NaScTe2 (I4/mcm) by SCAN → calculated VBM–CBM gap 1.24 eV [experimental value: NaScTe2 (R-3m): band gap = 1.2 eV (powder, optical absorption)]
hexagonal FeB3N4 (P-6m2), pressure: 1.5 GPa by DFT-LDA → calculated VBM–CBM gap 0.00 eV
trigonal SnZn2S3 (P3m1) by HSE06@PBE → calculated VBM–CBM gap 1.09 eV
monoclinic HfSi2O6 (C2) by PBE0 → calculated VBM–CBM gap 7.47 eV
hexagonal SiO2 (silica) (P6_222) by DFT (PBEsol) → calculated VBM–CBM gap 5.56 eV [experimental value: SiO2 (hexagonal, P3121): band gap = 8.9 eV (direct)]
rutile magnesium fluoride (P4_2/mnm), at the lattice parameters of FeF2 by PBE+U → calculated VBM–CBM gap 5.90 eV [experimental value: unstrained MgF2 (P42/mnm): optical gap = 11.8 eV (single crystal, approximate one-photon absorption edge)]
rock-salt lithium chloride (Fm-3m), (110) in-plane biaxial strain of -1% by PBE0 → calculated VBM–CBM gap 8.75 eV [experimental value: unstrained LiCl (rock-salt, Fm-3m): band gap = 9.5 eV (approximate)]
orthorhombic TaW (Amm2) by DFT (PBEsol) → calculated VBM–CBM gap 0.00 eV
WMoO6 (Pmm2) by DFT-LDA (remark: doubtful: the gap is so narrow that the bands may be crossed or inverted) → calculated VBM–CBM gap 0.13 eV
monoclinic ordered In0.5Al0.5S0.75Se0.25 (Pm) by GLLB-SC → calculated VBM–CBM gap 2.50 eV
orthorhombic TiVO4 (Pmn2_1) by HSE03 → calculated VBM–CBM gap 2.14 eV
rhombohedral InSbNi2O6 (R3) by HSEsol → calculated VBM–CBM gap 2.49 eV
GaAl2N3 (P3m1), +3% shear strain between [11-20] and [1-100] by HSE06@PBE → calculated VBM–CBM gap 4.19 eV [experimental value: GaAl2N3 (alloy, P63mc): band gap = 4.87 eV (film, optical transmittance and reflectance)]
hexagonal NaMgAs (P6_3/mmc) by GW (G0W0 from PBEsol) → calculated VBM–CBM gap 1.11 eV
trigonal Sc3InGa2N6 (P3m1), under biaxial strain of -3.6% in the (0001) plane, other dimensions fixed by r2SCANh → calculated VBM–CBM gap 1.92 eV
monoclinic In4Sb3I3 (P2/m) by WC → calculated VBM–CBM gap 0.00 eV